Calculated properties

Task: estimate the DFT-r2SCAN result for rhombohedral B5P2BiSb2 (R3m).
Answer: formation enthalpy 0.28 eV/atom

Q: What does DFT-PBEsol give for tetragonal Al2CuAsSe2 (I-4m2) (in the CuAl2PSe2 lattice)?
A: The harmonic mean of the directional hole effective masses is 0.331 m₀.

Q: What does DFT-r2SCAN give for orthorhombic Fe2MoB4 (Immm) ((001) biaxial strain, ε∥ = +2%, ε⊥ = 0)?
A: The calculated bandgap energy is 0.00 eV.

Q: What does DFT-PBEsol give for monoclinic Ir3AgNi (Cm)?
A: The lattice constant a is 8.956 Å, the unit cell dimension b is 2.713 Å, the lattice parameter c is 6.610 Å, the ρ_calc is 17.80 g/cm3, the avg. NN distance rNN is 2.614 Å and the conventional unit cell angle β is 120.3 degrees.

Task: estimate the DFT-PBEsol result for monoclinic LiKRbP (P21/m).
Answer: CBM effective mass 0.19 m₀

Task: estimate the HSE06+D3(BJ) result for C4H12Br6O4Ta2 (P-1) (at 1 GPa) (remark: doubtful).
Answer: harmonic mean of the directional hole effective masses 4.252 m₀

Q: What does r2SCAN+D3(BJ) give for triclinic C6Cl8O4 (P-1)?
A: The atomic volume is 18.9 Å³/atom.

Task: estimate the DFT (LDA) result for POI3 (Pmn21) (remark: doubtful: the differences between the cells may be largely numerical noise or rounding).
Answer: calculated lowest direct bandgap 2.093 eV

Task: estimate the DFT-r2SCAN result for orthorhombic AgKO2 (Cmcm).
Answer: atomic volume 18.6 Å³/atom

Q: What does DFT-PBEsol give for tetragonal HgPb4S3Se2 (I4mm)?
A: The formation enthalpy is -0.44 eV/atom.

Q: What does PET-OMAD-S+D3(BJ) (machine-learned potential) give for SnZrSSe3 (P21/m)?
A: The atomic volume is 22.7 Å³/atom.

In the lab, unstrained ZrSe3 (P21/m) shows a volume of 23.89 Å³/atom (diffraction).
Task: estimate the GFN1-xTB (tight binding) result for ZrSe3 (P21/m) (+1% biaxial strain in the (001) plane).
Answer: atomic volume 22.2 Å³/atom

Task: estimate the DFT-r2SCAN result for hexagonal Pd2ZrAg (P63/mmc).
Answer: DOS near EF (about ±0.2 eV) 0.467 states/eV per atom, Hill shear modulus 34.90 GPa, modulus of elasticity (Hill average) 97.09 GPa, elastic stiffness coefficient c11 206.8 GPa, elastic stiffness coefficient c12 133.2 GPa and elastic stiffness coefficient c13 109.2 GPa

Task: estimate the PET-OMat-S (machine-learned potential) result for orthorhombic GaAlHf6N2 (Amm2) (-0.8% strain applied along the [001] axis).
Answer: strain energy per atom 0.518 meV per atom and uniaxial stress σ (positive in tension) -1.301 GPa

Task: estimate the r2SCANh result for orthorhombic Zn3STe2 (Imm2).
Answer: calculated lowest direct bandgap 2.119 eV

Q: What does TASK give for monoclinic VNb3S10 (Pm)?
A: The harmonic mean of the directional hole effective masses is 1.395 m₀.

Q: What does MACE-MPA-0 (machine-learned potential) give for hexagonal AsS (P63mc) (remark: doubtful: it includes the strain energy of another functional's geometry)?
A: The energy difference ΔE with respect to the C2/c phase is 470.5 meV per atom.

Task: estimate the DFT-PBEsol result for rhombohedral LiSr2O2I (R-3m).
Answer: lowest optical phonon frequency at Γ (imaginary shown as negative) 50.60 1/cm, orientationally averaged electronic relative permittivity εr,∞ 3.707, direction-averaged n(0) 1.925 and extraordinary minus ordinary refractive index -0.138

Q: What does DFT-r2SCAN give for TaCr5 (Cmmm)?
A: The DOS near EF (about ±0.2 eV) is 0.570 states/eV per atom.

Q: What does PET-OMAD-S (machine-learned potential) give for tetragonal PbIr2B2 (I4/mmm)?
A: The formation enthalpy is -0.02 eV/atom.

Task: estimate the DFT-HSE06 result for trigonal Cd3Ti9CN2 (P-3m1).
Answer: atomic volume 14.5 Å³/atom

Q: What does Stillinger-Weber (force field) give for orthorhombic Cd2Zn2SSeTe2 (Amm2) ((001) biaxial strain, ε = -0.8%)?
A: The atomic volume is 27.0 Å³/atom.

Q: What does DFT-PBEsol give for rhombohedral Al4GaPAs4 (R3m)?
A: The harmonic mean of the directional hole effective masses is 0.218 m₀.

Task: estimate the GAM result for rhombohedral Sn2Mn3S2 (R-3m).
Answer: highest spin magnetic moment among all atomic sites 2.501 Bohr magnetons